Computed values

Al2 Lu1 O6 Y1 (R32) by HSE06@PBE => computed minimum direct energy gap 7.341 eV
Ca1 Mg14 Nb1 (P-6m2) by PET-OMat-S (machine-learned potential) => average volume per atom 23.1 Å³/atom
F6 Na1 Ni1 Sr1 (P-31c) by PBE+U => a-axis length 5.567 angstrom, unit cell dimension c 10.08 angstrom
Al2 Ni1 Rh1 (C2/m) by r²SCAN => average volume per atom 13.1 Å³/atom
N3 Nb1 Ti1 V1 (Imm2), sheared by +2.25% between the [100] and [001] axes by r²SCAN => avg. NN distance r<sub>NN</sub> 2.076 angstrom, shortest Ti–neighbor distance in the first coordination shell 2.026 angstrom, d<sub>max</sub> from Ti to its first coordination shell 2.135 angstrom
Nb1 O6 Ta2 (P-3m1), biaxial ε<sub>∥</sub> = +2.4%, (0001) plane by PBE => strain component in the direction normal to (0001) -3.133 %
Ag1 Cl5 Li4 (R-3m) by r2SCAN+D3(BJ) => electron effective mass m* 0.78 m0
MnP-type NiSi, [010] axis strained uniaxially by +1% by LDA (VWN) => electronic density of states near the Fermi level (within about 0.2 eV) 0.251 states/eV per atom
S3 Se1 W2, 2D sheet, +4% uniaxial strain along the shortest lattice vector, other dimensions fixed by vdW-DF-cx => E<sub>strained</sub> − E<sub>unstrained</sub> 19.14 meV/atom, 2D uniaxial stress σ (positive in tension) 5.071 N/m
L10 NiFe, biaxial ε<sub>∥</sub> = +3%, (100) plane by r²SCAN => magnetic moment per atom 1.75 μB/atom; vs experimental value: unstrained Fe0.5Ni0.5 (alloy, Fm-3m): saturation moment per atom = 1.69 μB (experimental value quoted from Swartzendruber et al.)
Li1 Pd7 (Fm-3m) by r²SCAN => average volume per atom 14.7 Å³/atom
Mg3Zn2S5 (Immm), -3% uniaxial strain along [010] by PBE => average volume per atom 17.3 Å³/atom
As2 Ga3 P1 (P6<sub>3</sub>mc) by GW (G₀W₀@PBE) => computed VBM–CBM gap 1.48 eV
Mn2CuAgIn8 (P422) by PBEsol => magnetic moment per atom 0.00 μB/atom
Pd1 Pt1 Si2 (Pmn2<sub>1</sub>), lattice parameters set to PtNiSi<sub>2</sub> values by PBEsol => avg. NN distance r<sub>NN</sub> 2.385 angstrom, average Pd-site bond length (10 nearest neighbors) 2.578 angstrom
Hf3 N8 Si3 (R3), [0001] axis strained uniaxially by +2.25% by PET-MAD-S 1.6+D3(BJ) (machine-learned potential) => average volume per atom 11.6 Å³/atom
Pb1 Te1, 2D sheet by CHGNet 0.3.0 (machine-learned potential) => average in-plane Young's modulus of the sheet 13.50 N/m
Fe1 Pd1 (R-3m), (10-10) in-plane biaxial strain of -3%, no out-of-plane cell relaxation by PBE => magnetic moment per atom 1.61 μB/atom; vs experimental value: unstrained Fe0.5Pd0.5 (alloy, Fm-3m): saturation moment per atom = 1.586 μB
Ge7 Sn3 (R3m) by PBEsol => E<sub>f</sub> 0.05 eV per atom
wurtzite ZnS (P63mc) by PBEsol+D3(BJ) => bulk modulus 91 GPa; vs experimental value: bulk modulus = 76 GPa (single crystal)
SbMnO3 (I4mm) by PBE => largest local spin magnetic moment μ<sub>spin</sub> 3.571 μB
B4 N3 P1 (P-6m2) by PET-OMat-S+D3(BJ) (machine-learned potential) => E<sub>f</sub> -0.29 eV per atom
beta-InSe, initially P63/mmc by PBE+D3(BJ) => bulk modulus 27 GPa; vs experimental value: InSe (γ, R3m): bulk modulus = 24 GPa (single crystal, single-crystal XRD)
Au1 Pt1 (R-3m) by RPBE => electronic density of states near the Fermi level (within about 0.4 eV) 0.654 states/eV per atom